DFT results

rhombohedral Li2CaSn2Te4 (R-3m, no. 166) / r²SCAN / average volume per atom 29.8 Å³ per atom
CuSc2SbTe2 (P2/m) / r2SCAN+rVV10 / mass per unit volume 5.85 g cm⁻³ / decomposition energy (negative if stable) 76 meV atom⁻¹ / cohesive energy (E_coh) 4.37 eV atom⁻¹ / DOS(EF) 0.09 per eV per atom
ThCr2Si2-type SrCo2Si2 (I4/mmm) / PBEsol / elastic shear modulus 69 GPa / modulus of elasticity 165 GPa
monoclinic BIT (Bi4Ti3O12) (Pc, no. 7), (010) surface / r²SCAN / surface energy γ 1.04 J m-2
Zn3Se2S (Imm2), (010) surface / r2SCAN+rVV10 / ionization potential 6.05 eV
SrSiO2(OH)2 (P212121) / r²SCAN / mass per unit volume 3.47 g cm⁻³ / decomposition energy (negative if stable) -3 meV atom⁻¹ / cohesive energy (E_coh) 5.23 eV atom⁻¹
Si2O(BO3)2 (R-3), (0001) surface / r²SCAN / ionization potential 8.22 eV
triclinic Ca4TiN4 (P-1, no. 2) / HSE06 / calculated min. direct gap 2.62 eV
rhombohedral Y3VO6 (R-3, no. 148) / r2SCAN+U / elastic shear modulus 26 GPa / modulus of elasticity 73 GPa
BaSrAg4Si2S8 (P222) / a fit to the RPA's screening (on r2SCAN's bands) / range-separation parameter μ 1.29 Å⁻¹
triclinic Li16Zn8Al16Se37S2 (P1, no. 1), neutral missing zinc atom (V_Zn) / r2SCAN+rVV10 / M_tot(with vacancy) − M_tot(pristine) 0.00 Bohr magnetons
hexagonal ZrTa2 (P63/mmc, no. 194) / r²SCAN / formation energy 0.06 eV atom⁻¹
ZnSc2Se4 spinel / HSE06 with spin-orbit coupling / calculated electronic band gap 0.83 eV [measured: band gap 1.33 eV (powder, band-to-band photoluminescence peak)]
orthorhombic Sn3O2F2 (Cmc21, no. 36), light: sun, lifetime: 1, gap: HSE06, bands: semilocal / a photovoltaic cell's simulation (drift-diffusion, with HSE06's gap and AMSET on r2SCAN's bands) (remark: without piezoelectric scattering) / solar-to-electric conversion efficiency 10.0 % / short-circuit current per unit incident power under solar illumination 229 mA/W / FF under sunlight 67 %
molybdic anhydride-II / r2SCAN+U / mass per unit volume 4.61 g cm⁻³ / decomposition energy (negative if stable) 29 meV atom⁻¹ [measured: MoO3 (Pnma): density 4.7 g/cm³ (given as relative density)]
Li2Ca2MgSn2Te6 (R3m), interstitial H / the study of a defect (r2SCAN, against HSE06's band edges) / defect formation energy E_f (EF at midgap, most favorable chemical potentials) 1.53 eV